First-principles data

Within HSE06 with spin-orbit coupling, MoTeSe (P63mc) is found to have a calculated band gap of 1.07 eV. ZnWO4 (P2/c) was studied in DD-r²SCANH with spin-orbit coupling, where its calculated band gap equals 5.19 eV. Within HSE06, hexagonal Na3Bi (P6_3/mmc, no. 194) is found to have a calculated band gap of 0.25 eV. Measurements on Na3Bi (monolayer (single triple layer), (001) oriented, P63/mmc) find a band gap of 0.44 eV (monolayer, film, 5 K, scanning tunnelling spectroscopy). Within HSE06, Na2(NO2)(NO3) (P1, no. 1) is found to have a calculated band gap of 4.35 eV. fluorite CaF2 was studied in HSE06, where its calculated band gap equals 9.35 eV. In experiments on it, the band gap is 12.0 eV. RbCuSe (P63/mmc) was studied in HSE06, where its calculated band gap equals 1.33 eV. Within HSE06, Ca4SbAsO (I4mm, no. 107) is found to have a calculated band gap of 1.82 eV. Within HSE06, SnWO4 (Cc, no. 9) is found to have a calculated band gap of 1.71 eV. In the lab, SnWO4 (β, P213) shows a band gap of 2.7 eV (approximate). SnTe (R3m) was studied in HSE06, where its calculated band gap equals 0.34 eV. When SnTe (rock salt, Fm-3m) is measured, the band gap is 0.18 eV. KP2 (Cmcm, no. 63) was studied in r²SCAN+rVV10, where its calculated band gap equals 0.00 eV. Ag2SiP2 (I-42d) was studied in HSE06, where its calculated band gap equals 0.63 eV. Within r2SCAN, ZnRe2O8 (P-3m1, no. 164) is found to have a calculated band gap of 4.55 eV.